Al3GaP4 [P-43m] by GW (G0W0@PBE) => calculated band gap 2.20 eV
germanium(II) selenide (GeSe), Tl_Ge center in a sheet, 25% Tl substitution by PBE (remark: doubtful) => work function 4.32 eV
InAl4P3As2 (010) [Cm, no. 8], 4.0 Å slab by PBE => surface energy 0.58 J/m2
WReO6 [P4/mmm], neutral O vacancy (next to 1 Re and 1 W), 32-atom cell, from the pure elements by PBE (remark: doubtful: it includes the strain energy of another functional's geometry) => formation energy 3.98 eV
CuPt-ordered InGaAs2 [R3m, no. 160], neutral v_As center (next to 1 Ga and 3 In), calculated in a cell of 28 atoms by PBEsol => mean outward shift of the defect site's first shell of neighbours -0.254 Å, largest shift of a host atom 0.518 Å
ZrTiSe2Te2, neutral Te vacancy (next to 2 Ti and 1 Zr) in a sheet, 36-atom cell, from the pure elements by MACE-MPA-0 (machine-learned potential) => formation energy 1.11 eV
half-Heusler TaFeSb (110), 6.3 Å slab by PBEsol (remark: doubtful: it includes the strain energy of another functional's geometry) => surface energy 2.35 J/m2
Se5S4 [P1, no. 1] by MACE-MPA-0+D3(BJ) (machine-learned potential) (remark: doubtful: it relaxed to a cell whose proportions differ from the given one's by over 8%) => transverse speed of sound in a polycrystal 1.371 km/s, elastic Debye temperature 151.5 K
arsenous iodide (AsI3) [R-3, no. 148] by LDA => highest zone-centre vibration of the computed cell 207.9 cm⁻¹
Al4BAs5 [Cm, no. 8], Ti_Al center (site 3 of 4), 1-in-12 replacement by PBEsol (remark: doubtful: the moment doesn't fit the electron count, so bands are partly filled on this k-mesh) => net spin moment of the cell 0.875 μB, largest spin moment on one atom 0.599 μB
GeSiO4 [P21/c] by MACE-MPA-0 (machine-learned potential) => bulk modulus 243 GPa
ZrSeTe [P-3m1, no. 164] by PBE+D3(BJ) => formation energy -1.12 eV/atom
rocksalt indium(II) telluride by PW91 => density of states within about 0.2 eV of the Fermi level 0.501 states/eV per atom, mean Fermi velocity 9.288 10⁵ m/s
In2PAs [P3m1, no. 156], neutral v_P center (site 2 of 2), calculated in a cell of 32 atoms by PBE (remark: doubtful) => net spin moment of the cell 0.445 μB, largest spin moment on one atom 0.032 μB
SiSe2 [P21/c] by HSE06@PBE => calculated widest gap near the Fermi level 3.261 eV, calculated gap between filled and empty levels 3.261 eV; vs experimental value: SiSe2 (phase not stated): band gap 2.4 eV
Pd2IrNiSi8 [P2/m, no. 10] by LDA (remark: doubtful: it includes the strain energy of another functional's geometry) => formation energy -0.40 eV/atom
InGaAlSb3 [Imm2] by LDA => calculated band gap 0.16 eV
molybdic anhydride (MoO3) [P6/mmm, no. 191] by MACE-MPA-0 (machine-learned potential) => volume 15.6 Å³/atom; vs experimental value: MoO3 (Pnma): volume 12.69 Å³/atom (diffraction)
IrPtGeSi [Pmc21, no. 26] by PBEsol => formation energy -0.60 eV/atom
WVS2Se2 [P-6m2] by PBE+D3(BJ) => lattice constant a 3.207 Å, lattice constant c 12.30 Å
TiHfCN (11-20) [R3m, no. 160], 9.4 Å slab by PBE => work function 2.94 eV
WMoS2Se2 [P3m1], neutral S vacancy (next to 3 W), under -1.5% of biaxial strain in the (0001) plane, 24-atom cell, from the pure elements by PBE (remark: doubtful: it includes the strain energy of another functional's geometry) => formation energy 3.22 eV
Rb3Cr2Cl9 [P63/mmc, no. 194], neutral v_Cl center (5-fold site), calculated in a cell of 28 atoms by PBEsol => net spin moment of the cell 13 μB, largest spin moment on one atom 3.154 μB
Al5BP6 [P31m, no. 157] by PBE => highest zone-centre vibration of the computed cell 612.8 cm⁻¹, energy of mixing from BP and AlP in the P63mc structure 79.15 meV/atom